GeSiN2O (space group Cc) was studied in DFT (LDA), where its V/N equals 12.7 Å3/atom.
LaYFe2O6 (space group P-3m1) was studied in DFT-PBEsol (remark: not the ground state), where its V/N equals 13.0 Å3/atom.
hafnium(III) nitride (space group P63/mmc) (under uniaxial strain of -0.8% in the [0001] direction) was studied in DFT-PBE, where its V/N equals 11.6 Å3/atom. Experimentally, unstrained HfN (Fm-3m) has a volume of 11.53 Å³/atom (diffraction).
Within WC, zinc-blende ZnSe (space group F-43m) ((111) plane strained biaxially by +2%) is found to have a V/N of 22.9 Å3/atom. In the lab, unstrained ZnSe (F-43m) shows a volume of 22.76 Å³/atom (diffraction).
Within DFT-PBEsol, alpha-manganese monotelluride (ferromagnetic (10-10) sheets with alternating magnetization) is found to have a V/N of 22.8 Å3/atom. In the lab, MnTe (P63/mmc) shows a volume of 24.89 Å³/atom (diffraction).
B2 AlNi (space group Pm-3m) was studied in DFT-PBEsol, where its V/N equals 11.7 Å3/atom. When AlNi (Pm-3m) is measured, the volume is 11.96 Å³/atom (diffraction).
Within rev-vdW-DF2, SbNbAs2F2 (space group P-6m2) is found to have a V/N of 18.2 Å3/atom.
Au3AsSe3 (space group R3c) was studied in SevenNet-l3i5+D3(BJ) (machine-learned potential), where its V/N equals 22.7 Å3/atom.
Within DFT-PBEsol, spinel GeFe2O4 (ferromagnetic (001) sheets with alternating magnetization) is found to have a V/N of 10.4 Å3/atom. When GeFe2O4 (Fd-3m) is measured, the volume is 10.63 Å³/atom (diffraction).
YCu4Al8 (space group I4/mmm) ((100) plane strained biaxially by +1%) was studied in DFT-PBE, where its V/N equals 15.6 Å3/atom.
Cu2GaAlO4 (space group P-3m1) was studied in revPBE, where its V/N equals 11.2 Å3/atom.
Within DFT-PBE, ScBiO3 (space group R32) is found to have a V/N of 14.3 Å3/atom. In the lab, ScBiO3 (C2) shows a volume of 13.73 Å³/atom (diffraction).
Within DFT-PBE, K2TaAsO6 (space group Fm-3m) is found to have a V/N of 11.8 Å3/atom.
Within DFT-r2SCAN, chalcopyrite CuInS2 (space group I-42d) is found to have a V/N of 21.2 Å3/atom. Experiment gives it a volume of 21.20 Å³/atom (diffraction).
Within DFT-PBEsol, ZrTi3MoN5 (space group R3m) ((0001) plane strained biaxially by -1.6%) is found to have a V/N of 9.7 Å3/atom.
CoFe (space group Cmmm) (at 6 GPa) was studied in PET-OMat-S (machine-learned potential), where its V/N equals 11.0 Å3/atom. Experiment gives CoFe (Pm-3m) at ambient pressure a volume of 11.66 Å³/atom (diffraction).